DFT results

PbPd3Se4 (Pmmm) was studied in MACE-MPA-0 (machine-learned potential), where its volume equals 26 Å³/atom.
LaOH (Fddd) was studied in r2SCAN+SOC, where its volume equals 17 Å³/atom.
Within PBE+D3(BJ), LiO8 (C2/m) (-1% biaxial strain in the (001) plane) is found to have a volume of 10 Å³/atom.
Within PBEsol, Ti3Ta2Ru4Cu (P4mm) (-0.8% biaxial strain in the (001) plane) is found to have a volume of 14 Å³/atom.
Ru4Ge3Si (R3) (-2.25% biaxial strain in the (0001) plane) was studied in PBEsol, where its volume equals 13 Å³/atom.
Within PBE, yavapaiite-type SnBaP₂O₈ (-4.5% uniaxial strain along [010]) is found to have a volume of 15 Å³/atom. Experimentally, unstrained SnBaP2O8 (C2/m) has a volume of 14.13 Å³/atom (293 K, diffraction).
Li2RhGa (F-43m) was studied in PBEsol, where its volume equals 13 Å³/atom. As measured, it has a volume of 13.72 Å³/atom (diffraction).
VTiCN (P4/mmm) was studied in PET-MAD-S 1.6 (machine-learned potential), where its volume equals 9 Å³/atom.
Within PW91, cinnabar mercuric telluride (P3₁21) (at 2 GPa) is found to have a volume of 29 Å³/atom. Experiment gives HgTe (F-43m) at ambient pressure a volume of 34.01 Å³/atom (diffraction).
CrTiTaN₃ (chromium titanium tantalum nitride) (P3m1) was studied in PBEsol (remark: doubtful), where its volume equals 9 Å³/atom.
Within r²SCAN, TiVGe₂ (titanium vanadium germanide) (R3̄m) is found to have a volume of 16 Å³/atom.
Within PBEsol, OsPbPAs (P3m1) is found to have a volume of 24 Å³/atom.
MnPdPtNi (Pmmm) was studied in PBE, where its volume equals 14 Å³/atom.
CaCoO₂ (calcium cobalt oxide) (P4/mmm) was studied in PBEsol, where its volume equals 11 Å³/atom.
Within MACE-MPA-0 (machine-learned potential), ScPb₂TaO₆ (scandium lead tantalum oxide) (Pmm2) (+1% biaxial strain in the (001) plane) is found to have a volume of 14 Å³/atom.
Within PBE+D3(BJ), rhombohedral antimony triselenide (R3̄m) is found to have a volume of 26 Å³/atom. In experiments on Sb2Se3 (Pnma), the volume is 27.09 Å³/atom (diffraction).
Within revTPSS, rock-salt ScN (Fm-3m) is found to have a volume of 11 Å³/atom. As measured, ScN (Fm-3m) has a volume of 11.46 Å³/atom (diffraction).
Within MACE-MPA-0 (machine-learned potential), paramelaconite (Cu₄O₃) (+2.4% biaxial strain in the (001) plane) is found to have a volume of 13 Å³/atom. In the lab, unstrained Cu4O3 (I41/amd) shows a volume of 12.09 Å³/atom (diffraction).
Within PBEsol, ScCrFeCoO6 (R3) is found to have a volume of 10 Å³/atom.
Within PBE, Co₁₉Lu₅B₂C₄ (P6/mmm) is found to have a volume of 12 Å³/atom.
NiLaBN (P4/nmm) was studied in PBEsol, where its volume equals 13 Å³/atom. Experimentally, it has a volume of 13.29 Å³/atom (diffraction).
ordered Ta₀.₅Nb₀.₅Se₄ (P422) (+0.8% biaxial strain in the (001) plane) was studied in PET-OMAD-S (machine-learned potential), where its volume equals 22 Å³/atom.
Sb (Pm-3m) was studied in PBE, where its volume equals 30 Å³/atom. Experiment gives it a volume of 31.55 Å³/atom (diffraction).
Within MACE-MPA-0 (machine-learned potential), PbZrO3 (Pnma) (remark: doubtful) is found to have a volume of 15 Å³/atom. Measurements on PbZrO3 (Pbam) find a volume of 14.27 Å³/atom (100 K, diffraction).
VTi₂CN₂ (Imm2) was studied in PBEsol, where its volume equals 9 Å³/atom.
Within PET-OMAD-S+D3(BJ) (machine-learned potential), caesium telluride (Fdd2) is found to have a volume of 49 Å³/atom.
iron (I4/mmm) was studied in LDA, where its volume equals 10 Å³/atom. When Fe (Im-3m) is measured, the volume is 11.77 Å³/atom (300 K, diffraction).
yttrium tantalate (I4̄m2) (+1.6% biaxial strain in the (001) plane) was studied in PBEsol, where its volume equals 15 Å³/atom. Experiment gives unstrained YTaO4 (P2/c) a volume of 12.25 Å³/atom (diffraction).
Within PBE, Er₄PrCo₆Sn₁₁ intermetallic (Cmmm) is found to have a volume of 21 Å³/atom.
Within MACE-MPA-0+D3(BJ) (machine-learned potential), ordered Ga₀.₅Al₁.₅O₃ (R3̄) is found to have a volume of 9 Å³/atom.
Within PBE, RuTaCN (Pmm2) (at 4 GPa) is found to have a volume of 11 Å³/atom.
Within PET-MAD-S 1.6 (machine-learned potential), WTi₂SnS₈ (tungsten titanium tin sulfide) (C2/m) (-2% uniaxial strain along [001]) is found to have a volume of 20 Å³/atom.